First-principles data

Task: estimate the GGA-PBEsol result for Mn2FeTe3 in R-3c.
Answer: formation energy 0.0 eV/atom

Q: What does PET-OMat-S (machine-learned potential) give for Ta2Nb3C5 in P-6m2?
A: The formation energy is -0.2 eV/atom.

Q: What does r²SCAN give for MoNbS2Se2 in P-6m2 (remark: doubtful: it includes the strain energy of another functional's geometry)?
A: The formation energy is -1.0 eV/atom.

Task: estimate the SevenNet-0 (machine-learned potential) result for CuZn4O5 in I-4m2.
Answer: formation energy -1.2 eV/atom

Q: What does r²SCAN give for Cd3Mg2S4Se in R3m (remark: doubtful: it includes the strain energy of another functional's geometry)?
A: The formation energy is -1.1 eV/atom.

Q: What does MACE-MPA-0 (machine-learned potential) give for NbMo2Si6 in C222?
A: The formation energy is -0.5 eV/atom.

Q: What does DFT-LDA give for In3Al3PAs5 in P3m1?
A: The formation energy is -0.3 eV/atom.

As measured, HgS (P3121) has a formation enthalpy of -58.2 kJ/mol (298 K, red form).
Q: What does PBE+D3(BJ) give for HgS (mercury sulfide) in P3_121 (remark: doubtful: it includes the strain energy of another functional's geometry)?
A: The formation energy is -0.2 eV/atom.

Task: estimate the GGA-PBE result for Cu2ScGaO4 in P-3m1.
Answer: formation energy -1.8 eV/atom

Q: What does SCAN give for Pb2SeTe in R-3m (remark: doubtful: it includes the strain energy of another functional's geometry)?
A: The formation energy is -0.5 eV/atom.

Q: What does GGA-PBE give for ReMoO5 in Cc?
A: The formation energy is -1.7 eV/atom.

Q: What does SevenNet-l3i5+D3(BJ) (machine-learned potential) give for HfZrO4 (HZO) in P-4m2?
A: The formation energy is -3.5 eV/atom.

Task: estimate the GGA-PBEsol result for Sc6InN7 in R-3m.
Answer: formation energy -1.8 eV/atom

Q: What does GGA-PBEsol give for K4Sb3Br3 in Cm?
A: The formation energy is -0.9 eV/atom.

Q: What does r²SCAN give for GeC in P63/mmc (started as P63/mmc) (remark: doubtful: it includes the strain energy of another functional's geometry)?
A: The formation energy is 0.8 eV/atom.

Task: estimate the PBE+U result for Ag2NiPtO4 in Pc.
Answer: formation energy -0.5 eV/atom

Task: estimate the DFT-LDA result for TaNb5N6 in Cm.
Answer: formation energy -1.6 eV/atom

Q: What does LAK give for Ge2ZrTiO6 in Pmm2 (remark: doubtful: it includes the strain energy of another functional's geometry)?
A: The formation energy is -2.4 eV/atom.

Task: estimate the GGA-PBEsol result for Sn3SeTe2 in I4/mmm.
Answer: formation energy -0.3 eV/atom

Q: What does GGA-PBEsol give for Na2NiO2 in P-3m1?
A: The formation energy is -0.9 eV/atom.

Q: What does RPBE give for Al5InP6 in P31m?
A: The formation energy is -0.6 eV/atom.

As measured, GeO2 (P42/mnm) has a formation enthalpy of -580.1 kJ/mol, or -2.004 eV/atom (298.15 K).
Q: What does DFT-LDA give for rutile germanium dioxide (remark: doubtful)?
A: The formation energy is -2.1 eV/atom.

Task: estimate the MACE-MPA-0 (machine-learned potential) result for cubic BaSnO3 in Pm-3m (started as P4mm).
Answer: formation energy -2.3 eV/atom

Task: estimate the revPBE result for In7P4As3 in Cm (remark: doubtful: it includes the strain energy of another functional's geometry).
Answer: formation energy -0.2 eV/atom